Calculations on Sr2NiO3 (#71) with r²SCAN+U yield a calculated least direct gap of 1.40 eV. With HSE06+D3, we obtain for chalcopyrite CuGaS2 a calculated least direct gap of 2.34 eV, a density of 4.51 g/cm³ and an energy above competing phases of -100 meV/atom. In experiments on CuGaS2 (I-42d), the band gap is 2.33 eV and the density is 4.35 g/cm³ (chalcopyrite). Calculations on ErHS (#129) with HSE06 hybrid DFT (remark: 4f levels left out) yield a calculated least direct gap of 0.94 eV. Calculations on CuBeBr3 (#53) with HSE06 hybrid DFT yield a calculated least direct gap of 3.53 eV. Calculations on rhombohedral perovskite LaGaO3 with HSE06 hybrid DFT yield a calculated least direct gap of 5.60 eV. Experimentally, LaGaO3 (orthorhombic perovskite, Pnma) has a band gap of 4.4 eV. With HSE06 hybrid DFT, we obtain for alpha-BaCu2S2 a calculated least direct gap of 2.03 eV. Experiment gives BaCu2S2 (Pnma) a band gap of 2.3 eV (α). Calculations on CuZn2ScS4 (#160) with r2SCAN meta-GGA yield a calculated least direct gap of 1.38 eV. With HSE06 hybrid DFT, we obtain for NbOCl2F (#2) a calculated least direct gap of 3.08 eV. With HSE06 hybrid DFT, we obtain for orthorhombic SrHfO3 (#62) a calculated least direct gap of 5.85 eV. Experiment gives SrHfO3 (Pnma) a band gap of 6.1 eV (film, spectroscopic ellipsometry). Calculations on SrPdF4 (#140) with HSE06 hybrid DFT yield a calculated least direct gap of 3.61 eV. Calculations on K3InV2O8 (P-3m1) with HSE06 hybrid DFT yield a calculated least direct gap of 5.08 eV. With HSE06 hybrid DFT, we obtain for Th5O8Te2 (#139) a calculated least direct gap of 1.67 eV. With HSE06 hybrid DFT, we obtain for Cs2LiScBr6 (#166) a calculated least direct gap of 4.43 eV. Calculations on Cu2SnO3 (#12) with HSE06 hybrid DFT yield a calculated least direct gap of 0.74 eV and a calculated band gap with spin-orbit coupling of 0.72 eV. With HSE06 hybrid DFT, we obtain for Na2ZnF4 (Pbca) a calculated least direct gap of 6.81 eV. Calculations on CsBO2 (#36) with HSE06 hybrid DFT yield a calculated least direct gap of 5.57 eV. With HSE06 hybrid DFT, we obtain for NaHgF3 (#62) a calculated least direct gap of 2.85 eV. Calculations on Li2BaCaH6 (#123) with r2SCAN meta-GGA yield a calculated least direct gap of 2.91 eV. Calculations on TlAlO2 (#122) with HSE06 hybrid DFT yield a calculated least direct gap of 3.71 eV, a density of 7.15 g/cm³ and an energy above competing phases of 15 meV/atom. Calculations on Tl3AsS4 (I-43m) with HSE06 hybrid DFT yield a calculated least direct gap of 2.10 eV. In experiments on Tl3AsS4 (Pnma), the band gap is 1.8 eV. With HSE06 hybrid DFT, we obtain for Al4Hf3S12 (#12) a calculated least direct gap of 2.26 eV. Calculations on LiSr2Cu3Se4 (#31) with HSE06 hybrid DFT yield a calculated least direct gap of 1.96 eV. Calculations on Tl3SbO3 (#14) with HSE06 hybrid DFT yield a calculated least direct gap of 2.42 eV. Calculations on chalcopyrite LiGaSe2 with HSE06+D3 yield a calculated least direct gap of 3.37 eV, a density of 4.41 g/cm³ and an energy above competing phases of -68 meV/atom. Experimentally, it has a band gap of 3.3 eV (powder, diffuse reflectance). Experimentally, LiGaSe2 (Pna21) has a density of 4.24 g/cm³ (single crystal, calculated from X-ray cell).